monoclinic NaMgBO₃ (No. 15) by r2SCAN → volume per atom 10 Å³ per atom; vs measured: volume = 10.02 Å³/atom (295 K, diffraction)
monoclinic HfO₂ (No. 14) by the Bethe-Salpeter equation (on r²SCAN's bands, from G0W0's gap) → calculated lowest dipole-allowed excitonic transition energy (using the G_0W_0 gap) 5.70 eV
cubic La₄Pt₃ (No. 220) by r2SCAN → formation energy from the elements -1.1 eV atom⁻¹
rutile-type MgH₂ by r²SCAN+rVV10 → volume per atom 10 Å³ per atom; vs measured: volume = 10.27 Å³/atom (diffraction)
PbSnCl2 (R-3m) by r²SCAN+rVV10 → formation energy from the elements -0.6 eV atom⁻¹
hexagonal CsHoS₂ (No. 194) by r²SCAN+rVV10 → volume per atom 28 Å³ per atom
tetragonal MgBeGeSe₄ (No. 82), temperature: 300, carriers: holes, doping: 19 by strained cells' stresses (r²SCAN+rVV10) → longitudinal (P-wave) modulus fed into AMSET 71 GPa
orthorhombic CaAl₂ (No. 74) by r2SCAN → volume per atom 23 Å³ per atom; vs measured: CaAl2 (Fd-3m): volume = 21.49 Å³/atom (diffraction)